Computed values

- MgPSSe2 in C2/m: HSE06+D3 net magnetic moment 0.00 μB/atom
- AgCuGeTe4Zn in I-4, neutral Te monovacancy (V_{Te}): r2SCAN+rVV10 change of the net moment by a vacancy 0.00 μB
- Ti7SnNb8Sb8O48 in P1: r2SCANh calculated band gap with spin-orbit coupling 3.32 eV, density 5.51 g/cm³, energy above competing phases 10 meV/atom
- Ba2Ni2CuN2 in Cmce: r2SCAN bulk modulus 78 GPa
- AsCu3S4 in P-43m, (110) surface plane: the study of adsorption in BEEF-vdW (on RPBE's structures) spread of the adsorption energy of H over BEEF-vdW's ensemble 0.12 eV, spread of the adsorption energy of CO over BEEF-vdW's ensemble 0.15 eV, spread of the adsorption energy of H less that of CO over BEEF-vdW's ensemble 0.19 eV
- AlGa2Ge5Ti4 in I-4m2, interstitial C (C_{i}): r2SCAN binding energy of one added C atom -0.76 eV, volume that one added C atom takes up 8.3 Å³, change of the cell's net moment with one C atom added 0.00 μB
- AlCoFe in P3m1, (01-12) surface plane: RPBE adsorption energy of N by RPBE -0.83 eV
- SrCa3O4 in Cmmm, neutral O vacancy: r2SCAN change of the net moment by a vacancy 0.00 μB
- MnP-type NiSi in Pnma, (111) surface: r2SCAN adsorption energy of whole H2 in r2SCAN -0.65 eV
- CdSe4Zn3 in P-43m, neutral Zn monovacancy (V_{Zn}): r2SCAN change of the net moment by a vacancy 0.87 μB
- Se7Y4 in P-4b2: optB86b-vdW formation energy -1.80 eV/atom
- Pt2Al3 in P-3m1: r2SCAN formation energy -1.08 eV/atom; vs expt.: formation enthalpy = -475 kJ/mol (quoted from the de Boer and Pretorius compilations)
- As3Be2PSi2 in C2, Cu dopant on a Be site (Cu_{Be}): the study of a defect (r2SCAN, against HSE06's band edges) defect's formation energy in mid-gap, under the growth that favours it 0.32 eV
- CuGe4Zr2 in Cmcm: r2SCAN density 7.39 g/cm³, energy above competing phases -5 meV/atom, cohesive energy 4.96 eV/atom, states at Fermi level 0.27 per eV per atom
- Ac3CoO6 in Cmc21: HSE06 calculated band gap 3.26 eV
- Ge2NiPr in Cmcm, (110) surface plane, slab: large: r2SCAN adsorption energy of H by r2SCAN -0.279 eV